DFT results

With DFT (r2SCAN), we obtain for EuOs4Sb12 (Im-3) (+3% uniaxial strain along [111]) (remark: doubtful) a density of states within about 0.4 eV of the Fermi level of 0.527 states/eV per atom and a spin polarisation near the Fermi level of 31.12 %.
Calculations on Sc2TeSe (P3m1, No. 156) (uniaxial strain ∥ [1-100]: -2.25%) with PBE+D3(BJ) yield a density of states within about 0.4 eV of the Fermi level of 0.592 states/eV per atom, an energy relative to the unstrained cell of 3.014 meV/atom and a uniaxial stress, positive in tension of -1.778 GPa.
With SevenNet-0 (machine-learned potential), we obtain for the indium sodium oxide In3Na5O4 (C2/m, No. 12) a shear modulus (Hill average) of 11.13 GPa, a Young's modulus (Hill average) of 30.64 GPa, a Poisson's ratio (Hill average) of 0.376, a longitudinal speed of sound in a polycrystal of 3.793 km/s, a transverse speed of sound in a polycrystal of 1.691 km/s and an elastic Debye temperature of 214.4 K.
Calculations on HZO (HfZrO4) (P-4m2, No. 115) (at p = 12 GPa) with AM05 yield a volume of 10 Å³/atom.
With DFT-PBEsol, we obtain for the tin niobium titanium oxide Sn2NbTiO6 (I4mm, No. 107) a calculated band gap of 0.0 eV.
Calculations on Ti2NbCo2Al3 intermetallic (Pmm2, No. 25) (uniaxial strain ∥ [100]: -3.6%) with DFT-PBE yield a magnetic moment of 0.1 μB/atom.
Calculations on NbLiSO (Pmm2, No. 25) (uniaxial strain ∥ [100]: -2.4%) with DFT-PBEsol yield a density of states within about 0.2 eV of the Fermi level of 0.296 states/eV per atom and a mean Fermi velocity of 2.777 10⁵ m/s.
Calculations on Cd3HgS3Se (P3m1, No. 156) with WC yield a calculated band gap of 0.5 eV.
Calculations on silica (SiO2) (Fddd, No. 70) (uniaxial strain ∥ [100]: +0.5%) with BKS (force field) yield an energy relative to the unstrained cell of 0.148 meV/atom and a uniaxial stress, positive in tension of 0.694 GPa.
Calculations on the aluminum titanium oxide AlTiO3 (P3m1, No. 156) with MS2 (remark: doubtful) yield a density of states within about 0.2 eV of the Fermi level of 0.221 states/eV per atom and a spin polarisation near the Fermi level of 96.78 %.
Calculations on the iridium nickel silicide IrNiSi4 (R-3m, No. 166) with DFT-PBEsol yield a density of 7.097 g/cm³, a mean distance to the nearest neighbour of 2.363 Å, a lattice constant a of 3.916 Å, a lattice constant c of 19.20 Å and a mean distance from the Ir site to its 8 nearest neighbours of 2.430 Å.
Calculations on Ga (Cmce) (+1% uniaxial strain along [010]) with DFT (LDA) yield a volume of 19 Å³/atom. Experiment gives unstrained Ga (Cmce) a volume of 19.59 Å³/atom (diffraction).
With WC, we obtain for the palladium nickel germanide PdNi3Ge4 (P21/m, No. 11) (remark: doubtful: it includes the strain energy of another functional's geometry) a formation energy of -0.4 eV/atom.
Calculations on SbI3 (P-31m) with hybrid DFT (HSE06) yield a calculated smallest direct gap of 2.286 eV. As measured, SbI3 (R-3) has a band gap of 2.3 eV.
Calculations on zirconium titanate (ZrTiO4) (P21/m, No. 11) with SevenNet-l3i5 (machine-learned potential) yield a formation energy of -3.1 eV/atom. In the lab, ZrTiO4 (alloy, Pbcn) shows a formation enthalpy of -2024 kJ/mol, or -3.497 eV/atom (298 K, oxide-melt solution calorimetry).
With DFT (LDA), we obtain for t-tellurium a volume of 31 Å³/atom. When Te (P3121) is measured, the volume is 33.77 Å³/atom (diffraction).